First-principles data

cubic BaPbAlTaO₆ (F4̄3m)
functional: revPBE
energy of formation: -2.42 eV/atom

Cd3S2Se (C2), Bi substituting for Se, 1 in 4
functional: GGA-PBE
lattice constant a: 7.353 Å
lattice constant b: 4.065 Å
lattice constant c: 9.956 Å
mean distance from the doped site to its 6 nearest neighbours: 3.228 Å
change in volume per atom: 2.872 %

tetragonal Zr₂PbSiO₈ (I4̄m2)
functional: SevenNet-l3i5 (machine-learned potential)
energy of formation: -2.44 eV/atom

trigonal ordered In₀.₇₅Ga₀.₂₅Se (P3m1), neutral Ga vacancy (site 2 of 2), calculated in a cell of 48 atoms
functional: PBE+D3(BJ)
remark: doubtful: the moment doesn't fit the electron count, so bands are partly filled on this k-mesh
net spin moment of the cell: 0.625 μB
largest spin moment on one atom: 0.029 μB

monoclinic Ba₂MnO₃ (barium manganese oxide) (C2/c)
functional: HSE03
remark: not the ground state
theoretical band gap: 2.36 eV

zinc-blende Si₀.₅Ge₀.₅
functional: optB88-vdW
theoretical widest gap near the Fermi level: 0.692 eV
theoretical gap between filled and empty levels: 0.692 eV
expt.: Si0.5Ge0.5 (alloy, amorphous): optical gap = 1.43 eV (film, hydrogenated a-Si,Ge:H, about 50 at.% Ge, magnetron sputtered, Tauc plot)

orthorhombic ordered NbW₀.₅Mo₀.₅ (0 1 0) surface (Cmmm), 9.1 Å thick film
functional: LDA
density of states within about 0.2 eV of the Fermi level: 0.923 states/eV per atom

cubic tantalum metal (Ta) (Im3̄m), (1 1 0) facet, 7.0 Å thick film
functional: LDA
work function: 5.01 eV
expt.: work function = 4.8 eV (bcc, single crystal, (110) face, thermionic emission)

kieserite-type ZnH₂SeO₅
functional: GGA-PBE
mean distance from Zn to its 6 nearest neighbours: 2.140 Å

ordered GaSe₀.₅S₀.₅, substitutional Cl impurity at the Se site in a sheet, substituted fraction x = 1/8
functional: GGA-PBE
remark: doubtful: the k-mesh, or the interpolation on it, may be too coarse
work function: 3.93 eV

orthorhombic intermetallic AgInCuSn (Pmn2₁)
functional: SevenNet-l3i5 (machine-learned potential)
volume: 21.0 Å³/atom

antiferrodistortive STO
functional: GW (G₀W₀@PBE)
theoretical band gap: 3.57 eV
expt.: band gap = 3.26 eV (perovskite, single crystal, 3 K, optical absorption)

hexagonal indium monotelluride (InTe) (P6₃/mmc), neutral interstitial O atom, Te-rich limit, 32-atom supercell
functional: SevenNet-0+D3(BJ) (machine-learned potential)
defect formation energy: -0.61 eV

InAlN2 (P3m1), neutral Al vacancy, 36-atom cell
functional: mBJ
net spin moment of the cell: 3 μB
largest spin moment on one atom: 0.537 μB

B2 iron monoaluminide (1 1 0) surface, 6.1 Å thick film
functional: GGA-PBE
mean distance to the nearest neighbour: 2.480 Å
distance between the film's outermost nuclei: 4.306 Å
shortest distance between two atoms: 2.467 Å

rhombohedral LaYAl₂O₆ (lanthanum yttrium aluminum oxide) (R32)
functional: r²SCAN
lattice constant a: 5.317 Å
lattice constant c: 12.90 Å

monoclinic ordered Ge₀.₅Si₀.₅O₂ (C2), substitutional F impurity at the O site (site 5 of 5), substituted fraction x = 1/24
functional: GGA-PBE
theoretical widest gap near the Fermi level: 3.827 eV
theoretical gap between filled and empty levels: 0.000 eV

tetragonal ordered Cs₀.₅Li₀.₅Br₀.₅Cl₀.₅ (P4/nmm)
functional: GW (G₀W₀@PBEsol)
theoretical band gap: 6.38 eV

monoclinic antimony sulfide (Sb₂S₃) (C2/m), sheet, 3 monolayers
functional: PET-OMAD-S+D3(BJ) (machine-learned potential)
cleavage energy: 0.55 J/m2

orthorhombic ordered Ba₀.₅Sr₀.₅TiO₃ (Amm2), substitutional N impurity at the O site (site 2 of 4), with 16.7% nitrogen
functional: GGA-PBE
remark: doubtful
largest spin moment on one atom: 0.254 μB

tetragonal intermetallic FePdNi₂ (1 0 0) surface (I4/mmm), 7.3 Å thick film
functional: EAM (force field)
surface energy: 1.70 J/m2

monoclinic PtPdNi₂Si₄ (platinum palladium nickel silicide) (Pm)
functional: r²SCAN
volume: 13.5 Å³/atom

monoclinic ordered Mg₀.₇₅Zn₀.₂₅O (0 1 0) surface (C2/m), 4.5 Å thick film
functional: RPBE
ionization energy: 4.07 eV

orthorhombic titanium monosilicide (TiSi) (Cmmm), substitutional Ge impurity at the Si site, with 25% germanium
functional: LAK
density of states within about 0.4 eV of the Fermi level: 0.530 states/eV per atom

monoclinic ordered TiSi₀.₅Ge₀.₅ (0 1 0) surface (C2/m), 3.7 Å thick film
functional: GGA-PBE
density of states within about 0.2 eV of the Fermi level: 1.577 states/eV per atom

tetragonal ordered Cd₀.₆Hg₀.₄Se₀.₂Te₀.₈ (1 0 0) surface (I4̄m2), 9.3 Å thick film
functional: GGA-PBE
mean distance to the nearest neighbour: 2.768 Å
distance between the film's outermost nuclei: 7.874 Å
shortest distance between two atoms: 2.627 Å

Ti2NbN3 (I4/mmm), V substituting for Nb, 1 in 5
functional: PBE+rVV10L
remark: doubtful: it includes the strain energy of another functional's geometry
substitution energy: 0.01 eV

TiPtSi (F-43m), Mn substituting for Ti, 25% Mn
functional: r²SCAN
net spin moment of the cell: 3 μB
largest spin moment on one atom: 3.886 μB

orthorhombic TiTaSi₂ (titanium tantalum silicide) (Immm)
functional: MACE-MPA-0 (machine-learned potential)
lowest optical phonon at the zone centre (negative if imaginary): 49.66 cm⁻¹

Sb₂Se₂Te, substitutional Br impurity at the Te site in a sheet, substituted fraction x = 1/7
functional: HSE06
theoretical gap between filled and empty levels: 0.000 eV

InGa2AlO6 (R3), neutral Ga vacancy (site 2 of 2), 40-atom cell
functional: GGA-PBEsol
mean outward shift of the defect site's first shell of neighbours: 0.176 Å
largest shift of a host atom: 0.250 Å

Cd2AsCl (P3m1), (11-20) surface, 6.6 Å film
functional: GGA-PBEsol
ionization energy: 5.31 eV